{"compound": "marrite (PbAgAsS₃)", "method": "r2SCAN", "E_form [eV/atom]": -0.37}
{"compound": "Al₃LaO₆", "space_group": "C2/c, No. 15", "method": "r2SCAN", "E_form [eV/atom]": -3.36}
{"compound": "Ag₇Co₉", "space_group": "P3m1, No. 156", "method": "WC", "remark": "doubtful: it includes the strain energy of another functional's geometry", "E_form [eV/atom]": 0.31}
{"compound": "W2S3Te", "space_group": "C2/m", "system": "sheet, 1 layer", "method": "LDA", "remark": "doubtful: it includes the strain energy of another functional's geometry", "E_form [eV/atom]": -0.75}
{"compound": "Ga₆AuRu₅", "space_group": "Immm, No. 71", "method": "r2SCAN", "E_form [eV/atom]": -0.33}
{"compound": "CdZr", "space_group": "P4/nmm, No. 129", "method": "r2SCAN+rVV10", "E_form [eV/atom]": -0.15}
{"compound": "Pb₃O₄", "space_group": "P4₂/mbc, No. 135", "measured": "formation enthalpy = -718.6 kJ/mol (298 K, Kubaschewski thermochemical tables)", "method": "HSE06", "remark": "doubtful: it includes the strain energy of another functional's geometry", "E_form [eV/atom]": -0.96}
{"compound": "Rh₂Mg₂Sr", "space_group": "P4/mbm, No. 127", "method": "HSE06", "remark": "doubtful: it includes the strain energy of another functional's geometry", "E_form [eV/atom]": -0.40}